[revTPSS] trigonal Nb2SSeTe2 (space group P3m1, trigonal): calculated E_gap = 0.00 eV
[TPSS] ringwoodite (magnesium orthosilicate): calculated E_gap = 5.02 eV [experiment: Mg2SiO4 (forsterite, Pnma): band gap 8.7 eV (300 K, normal-incidence specular reflectance)]
[QSGW] hexagonal lithium peroxide, biaxially strained by -4.5% in the (10-10) plane: calculated E_gap = 7.73 eV [experiment: unstrained LiO (P63/mmc): optical gap 3.0 eV (powder, 295 K, UV/Vis diffuse reflectance)]
[r²SCAN+rVV10] Hf2ZrSe3Te3 (space group P3m1), on the lattice of Hf2TiSe3Te3: calculated E_gap = 0.00 eV
[BLYP] CdF2 (space group Pnma), +2% biaxial strain in the (010) plane: calculated E_gap = 2.83 eV [experiment: unstrained CdF2 (Fm-3m): band gap 8.0 eV (approximate)]
[r2SCAN] tetragonal TaCu4Al5 (space group P4/mmm, tetragonal): calculated E_gap = 0.00 eV
[PBE0] orthorhombic C2H6Cl5SeTa (space group Cmc21, orthorhombic): calculated E_gap = 3.97 eV
[r2SCAN] CoPt2Cu3 (space group Pmmm), +1.5% biaxial strain in the (001) plane, other dimensions held: calculated E_gap = 0.00 eV
[HSE06+D3] MgTe (space group Fm-3m): calculated E_gap = 1.06 eV [experiment: MgTe (phase not stated): band gap 3.49 eV]
[PBEsol+SOC] tetragonal Ru2Ni3PtAl6 (space group P4/mmm, tetragonal): calculated E_gap = 0.00 eV
[DD-RSH-CAM] C20H17N3O3 (space group P1), at 2 GPa: calculated E_gap = 5.53 eV
[HSE06] V2WO8 (space group P1), Cm order with 20% unlike pairs: calculated E_gap = 2.25 eV
[GLLB-SC] triclinic Ag2CdZn3Ga2S8 (space group P1, triclinic), +3% strain applied along the [010] axis: calculated E_gap = 2.77 eV
[r2SCAN] rhombohedral Sc3Ag3VTe8 (space group R-3m, rhombohedral), under 1.5 GPa pressure: calculated E_gap = 0.00 eV
[mTASK] monoclinic LaRuPbSi (space group P21/m, monoclinic), -1% strain applied along the [010] axis: calculated E_gap = 0.00 eV
[PBEsol] hexagonal Mn3S2Te (space group P63mc, hexagonal): calculated E_gap = 0.00 eV